Calculated properties

| Crystal | Symmetry | System | Method | Remark | Result | measured |
|---|---|---|---|---|---|---|
| Pd | Fm-3m | -1.5% biaxial strain in the (111) plane | DFT (r2SCAN) | - | cell length a 3.897 Å; D_calc 11.95 g cm⁻³; mean nearest-neighbor separation 2.726 Å; shortest center-to-vertex distance in the Pd coordination polyhedron 2.726 Å; d_max from Pd to its first coordination shell 2.785 Å; relative change in the (111) interplanar spacing 1.678 % | unstrained Pd (Fm-3m): density 12.02 g/cm³ (wrought metal); unstrained Pd (fcc, Fm-3m): a = 3.89 Å (298 K) |
| Hf2Ag2ZnF14 | C2/m | - | EV93 | - | calculated VBM–CBM gap 0.31 eV | - |
| BaSnS3 | Cmcm | - | DFT-PBEsol | - | frequency of the lowest Γ-point optical mode (negative values denote imaginary frequencies) 11.68 cm^-1 | - |
| Mg2Be2S3Te | Pmmm | - | hybrid DFT (HSE06) | - | DOS within ~0.2 eV of EF 0.068 states/eV per atom | - |
| RuNi2Al3 | P-3m1 | +1.5% biaxial strain in the (11-20) plane | DFT (LDA) | - | calculated VBM–CBM gap 0.00 eV | - |
| SnMoS4 | - | two-dimensional structure | hybrid DFT (HSE06) | - | calculated minimum vertical band gap 0.416 eV | - |
| TaNbSbO7F | Amm2 | - | AM05 | - | calculated minimum vertical band gap 2.140 eV | - |
| Si20H46N2O2Zn2 | P-1 | - | r²SCAN+D3(BJ) | - | volume 13.4 Å^3/atom | - |
| neon | Fm-3m | - | HSE06+D3 | - | calculated minimum vertical band gap 14.71 eV | Ne (Fm-3m): band gap 21.58 eV (at an unstated temperature, by optical transmission, on a film) |
| CsLiHgTe2 | I-4m2 | - | AM05 | - | calculated VBM–CBM gap 1.03 eV | - |
| CaSiP2O8 | C2/c | - | MACE-MPA-0+D3(BJ) (machine-learned potential) | - | volume 11.1 Å^3/atom | - |
| CaCrOF4 | Fdd2 | - | PBE+U | - | formation enthalpy -3.15 eV atom⁻¹ | - |
| NaBaP | F-43m | - | WC | - | energy at which optical absorption first reaches 10 per micrometre 1.876 eV; R(589 nm) 30.67 %; index of refraction n for 589 nm light 3.350; 589 nm extinction coefficient 0.638; index of refraction n for 193 nm light 0.977; 193 nm extinction coefficient 1.403 | - |
| K2MnGeF6 | R-3 | +2% biaxial strain in the (0001) plane, other dimensions held | hybrid DFT (HSE06) | - | magnetization M 0.50 μB/atom | - |
| Sr2MnO3 | C2/c | - | rigid-ion Morse (force field) | not the ground state; without LO-TO splitting | highest Γ-point phonon frequency 659 cm^-1 | - |
| Mg6Rh2Pt | P-3m1 | -2% biaxial strain in the (0001) plane | SCAN | - | DOS within ~0.2 eV of EF 0.263 states/eV per atom | - |